First-principles data

ZnTe (F-43m) by DFT-PBE -> volume 29.8 Å³/atom [experiment: volume 28.08 Å³/atom (diffraction)]
MgZnSe2 (P3m1), P3m1 order with 12% unlike pairs by DFT-PBE -> volume 25.2 Å³/atom
Ni2Ga3 (P-3m1) by DFT-PBEsol -> volume 13.6 Å³/atom [experiment: volume 13.89 Å³/atom (diffraction)]
PtZnSn2 (P-3m1) by DFT-PBE -> volume 21.9 Å³/atom
RuO2 (P42/mnm), at 3 GPa by DFT-PBE -> volume 10.5 Å³/atom [experiment: RuO2 (P42/mnm) at ambient pressure: volume 10.46 Å³/atom (diffraction)]
Mg3ZnO4 (Pmmm) by rigid-ion Morse (force field) -> volume 9.4 Å³/atom
W3ReS8 (P-6m2), P = 1.5 GPa by PBE+D3(BJ) -> volume 16.8 Å³/atom
TaNb2C3 (C2/m), 44% unlike-species pairs, C2/m ordering by DFT-PBEsol -> volume 11.0 Å³/atom
MnCoP (P-62m), +2.4% biaxial strain in the (0001) plane by DFT-PBE -> volume 11.6 Å³/atom [experiment: unstrained MnCoP (Pnma): volume 11.68 Å³/atom (diffraction)]
InScN2 (Pna2_1), under uniaxial strain of +1.2% in the [100] direction by DFT-PBEsol -> volume 14.8 Å³/atom
Ga2TeSe (R3m), -0.75% biaxial strain in the (0001) plane by r²SCAN+D3(BJ) -> volume 27.2 Å³/atom
Sn2SiGeSe8 (Pmmm) by MACE-MPA-0 (machine-learned potential) -> volume 26.0 Å³/atom
α-quartz GeO2 by DFT-PBEsol -> volume 13.6 Å³/atom [experiment: volume 13.53 Å³/atom (diffraction)]
GaAlS3 (Cm) by DFT (LDA) -> volume 18.5 Å³/atom
RuMoN2 (R-3m) by SevenNet-0 (machine-learned potential) -> volume 10.2 Å³/atom
face-centered cubic Cu by PET-OMat-S (machine-learned potential) -> volume 11.8 Å³/atom [experiment: volume 11.81 Å³/atom (diffraction)]
GeSiO4 (I4_1md) by DFT-PBE -> volume 8.9 Å³/atom
W2MoReS8 (P-6m2), at 0.5 GPa by r²SCAN+D3(BJ) -> volume 17.7 Å³/atom
Mo2SSe2Te (P3m1), (0001)-plane biaxial strain: +1.5% by DFT (LDA) -> volume 20.6 Å³/atom
AlInGa4As6 (Cm) by DFT-PBEsol -> volume 23.5 Å³/atom
VMoN2 (P3m1) by DFT-PBEsol -> volume 9.1 Å³/atom
SnSiO4 (Cmmm), +0.8% biaxial strain in the (001) plane by DFT-PBEsol -> volume 10.1 Å³/atom
NiAs-type CrTe by DFT (r2SCAN) (remark: not the ground state) -> volume 23.0 Å³/atom [experiment: volume 21.31 Å³/atom (diffraction)]
monoclinic CoSb2 (P2_1/c), (001)-plane biaxial strain: +3% by DFT-PBEsol -> volume 20.4 Å³/atom